half-Heusler MnPdSb (F$\bar{4}$3m, no. 216) by WC → V/N 19.3 Å³ per atom [lab value: volume = 20.16 Å³/atom (diffraction)]
Mn2SeTe (C222) by MACE-MPA-0+D3(BJ) (machine-learned potential) (remark: doubtful) → V/N 28.1 Å³ per atom
Mg3SSeTe (P3m1, trigonal) by PET-MAD-S 1.6+D3(BJ) (machine-learned potential) → V/N 26.8 Å³ per atom
Hf3Sn3N8 (R-3m), +1% biaxial strain in the (11-20) plane by PBE → V/N 13.8 Å³ per atom
Ni4GeSi3 (Pm) by PET-OMat-S (machine-learned potential) → V/N 12.5 Å³ per atom
SnBi$_{2}$PbO$_{6}$ (R32, no. 155), at 5 GPa by PBEsol → V/N 15.6 Å³ per atom
Sn$_{2}$CuAuNi$_{4}$ (R$\bar{3}$m, no. 166), -1.5% uniaxial strain along [11-20] by LDA → V/N 13.2 Å³ per atom
Ti$_{3}$HfSi$_{8}$ (C222, no. 21), +1% biaxial strain in the (001) plane by SevenNet-l3i5 (machine-learned potential) → V/N 14.8 Å³ per atom
Bi$_{4}$Zn$_{4}$CaSr (P2/m, no. 10) by SevenNet-l3i5 (machine-learned potential) → V/N 29.4 Å³ per atom
Al$_{2}$Ga$_{3}$BN$_{6}$ (Cm, no. 8) by PET-OMAD-S (machine-learned potential) → V/N 10.1 Å³ per atom
Ca$_{2}$OsLiO$_{6}$ (Fm$\bar{3}$m, no. 225) by PBEsol → V/N 11.0 Å³ per atom
Ga$_{2}$NP (P$\bar{3}$m1, no. 164) by rev-vdW-DF2 → V/N 13.4 Å³ per atom
Ni$_{2}$CoSi$_{6}$ (Immm, no. 71), at 10 GPa by GFN1-xTB (tight binding) → V/N 13.4 Å³ per atom
NbMoS4 (P-6m2), -1% uniaxial strain along [11-20] by GFN1-xTB (tight binding) → V/N 16.9 Å³ per atom
monoclinic CoGe (C2/m, no. 12), -2.4% biaxial strain in the (001) plane by PBEsol → V/N 12.4 Å³ per atom
Mg2ZnO3 (P-6m2), +2.4% uniaxial strain along [1-100] by PBE → V/N 11.6 Å³ per atom
IrBi2 (P21/c) by LDA → V/N 24.3 Å³ per atom
Zr$_{2}$ScKO$_{6}$ (Amm2, no. 38), at 16 GPa by r²SCAN → V/N 12.8 Å³ per atom
alpha-LiAlO2 (R-3m), +1.5% biaxial strain in the (0001) plane by PBEsol → V/N 8.3 Å³ per atom [lab value: unstrained LiAlO2 (P41212): volume = 10.43 Å³/atom (345 K, diffraction)]
Zn$_{2}$CdTe$_{3}$ (C222$_{1}$, no. 20), +0.75% biaxial strain in the (100) plane by bond-order (force field) → V/N 29.7 Å³ per atom
BaMoO3 (Cmcm) by MACE-MPA-0 (machine-learned potential) → V/N 14.7 Å³ per atom
TaSiCSn (Pmm2, no. 25), at 7.5 GPa by PBEsol → V/N 15.7 Å³ per atom
Al$_{2}$Ga$_{5}$InN$_{8}$ (I$\bar{4}$m2, no. 119), +0.5% biaxial strain in the (001) plane by PBEsol → V/N 11.7 Å³ per atom
FePt (R$\bar{3}$m, no. 166) by MEAM (force field) (remark: not the ground state) → V/N 13.6 Å³ per atom [lab value: FePt (P4/mmm): volume = 13.80 Å³/atom (diffraction)]